Computed values

compound & space group & case & theory & remark & result & measured \\
\hline
trigonal Cs$_{20}$P$_6$SI$_{14}$ & No. 147 & - & r2SCAN meta-GGA & - & bulk modulus 9 GPa & - \\
orthorhombic Cr$_3$Ni$_3$Pd & No. 38 & - & r2SCAN meta-GGA & - & volume 12 Å³/atom & - \\
tetragonal Pb$_2$TiO$_4$ & No. 135 & (111) facet & r2SCAN+rVV10 & - & surface energy 0.7 J/m2 & - \\
monoclinic Mg$_3$V$_7$Si$_5$O$_{20}$ & No. 12 & (10-1) facet & r2SCAN+U & - & surface energy 2.1 J/m2 & - \\
triclinic BAsO$_3$Se & No. 2 & - & r2SCAN+rVV10 & - & magnetic moment 0.0 μB/atom & - \\
HfMnGe & Pnma & (112) surface & r2SCAN meta-GGA & - & surface energy 1.8 J/m2 & - \\
Cu2Co3O5 & R3m & - & r2SCAN+U & - & bulk modulus 171 GPa & - \\
Fe4SnSe3S2 & Cmcm & - & r2SCAN+rVV10 & - & volume 21 Å³/atom & - \\
ScTiMn2Ge2 & P-62m & - & r2SCAN meta-GGA & - & shear modulus 66 GPa; Young's modulus 160 GPa & - \\
monoclinic V$_3$Si$_4$O$_{10}$F$_2$ & No. 12 & - & r2SCAN+rVV10 & - & magnetic moment 0.0 μB/atom & - \\
trigonal Ba$_2$SnGeO$_6$ & No. 164 & - & r2SCAN meta-GGA & - & volume 15 Å³/atom & - \\
orthorhombic MoOs$_8$Ir & No. 38 & (100) facet & r2SCAN meta-GGA & - & surface energy 3.1 J/m2 & - \\
monoclinic Ca$_5$VP$_4$ & No. 11 & - & r2SCAN meta-GGA & - & largest atomic moment 2.32 μB; magnetisation 0.00 T; lead of parallel spins over the best other order -5 meV per magnetic atom & - \\
monoclinic TiSn$_3$Sb$_5$ & No. 6 & - & DFT (PBEsol) & - & formation energy -0.1 eV/atom & - \\
tetragonal Fe$_4$ZnAl$_5$ & No. 83 & - & r2SCAN meta-GGA & the magnetic order is undecided & largest atomic moment 2.05 μB; magnetisation 0.00 T; size of the spin polarisation at Fermi level 0.00 %; lead of parallel spins over the best other order -2.5 meV per magnetic atom & - \\
cubic HfMn & No. 221 & - & r2SCAN meta-GGA & - & formation energy 0.0 eV/atom & - \\
orthorhombic SrHfSnS$_5$ & No. 55 & - & r2SCAN meta-GGA & - & calculated band gap 1.4 eV & - \\
orthorhombic LaThMo$_2$O$_7$ & No. 74 & - & r2SCAN+U & - & formation energy -3.0 eV/atom & - \\
tetragonal HfCr$_9$ & No. 123 & double counting: fixed, bands: r2scan, kelvin: 600 & r2SCAN+DMFT at 600 K with a fixed double counting & - & magnetic ions' share of the states at the poorer edge of the gap by DMFT, taken as 0 if there is no gap or a wide band sets it 0.00 %; mean lasting moment of the Cr atoms by DMFT 0.14 μB & - \\
triclinic KNa$_2$Ca$_4$Fe$_8$As$_8$P$_4$ & No. 2 & - & r2SCAN meta-GGA & - & volume 19 Å³/atom & - \\
triclinic YZr$_4$O$_9$ & No. 1 & - & r2SCAN meta-GGA & not an altermagnet & spin polarisation of a current along its best direction 0.00 %; largest altermagnetic splitting 0.00 eV; mean altermagnetic splitting 0.000 eV & - \\
triclinic Cu$_5$C$_2$S & No. 1 & spin-unpolarized & r2SCAN meta-GGA & - & formation energy 0.0 eV/atom & - \\
orthorhombic CuSnP & No. 62 & - & HSE06+D3 & - & density 6.41 g/cm³ & - \\
monoclinic LaCu$_2$Au$_4$ & No. 14 & - & r2SCAN meta-GGA & - & volume 18 Å³/atom & - \\
full-Heusler Co$_2$MnAl & - & (100) facet & r2SCAN meta-GGA & - & surface energy 2.3 J/m2 & - \\
LaTaCuSi & P4/nmm & - & r2SCAN meta-GGA & - & density 7.89 g/cm³; energy above competing phases 276 meV/atom; cohesive energy 5.36 eV/atom; states at Fermi level 0.56 per eV per atom & - \\
tetragonal ScFeC$_2$ & No. 129 & - & r2SCAN meta-GGA & - & density 5.01 g/cm³; energy above competing phases 38 meV/atom; cohesive energy 6.27 eV/atom; states at Fermi level 0.27 per eV per atom & - \\
monoclinic Ca$_3$Zr$_4$As$_3$ & No. 11 & - & r2SCAN meta-GGA & - & formation energy -0.7 eV/atom & - \\
cubic K2SiF6 & Fm-3m & - & HSE06 hybrid DFT & - & calculated least direct gap 9.92 eV & optical gap = 9.6 eV (powder, 7.3 K, exciton peak in synchrotron VUV luminescence excitation spectrum) \\
tetragonal Mn$_4$Rh$_3$Pt & No. 139 & - & r2SCAN meta-GGA & - & bulk modulus 162 GPa & - \\
ReTiPb₂O₆ & #12 & - & HSE06 hybrid DFT & - & calculated least direct gap 1.60 eV & - \\
In3NbS6 & Cm & - & r2SCAN+rVV10 & - & formation energy -0.8 eV/atom & - \\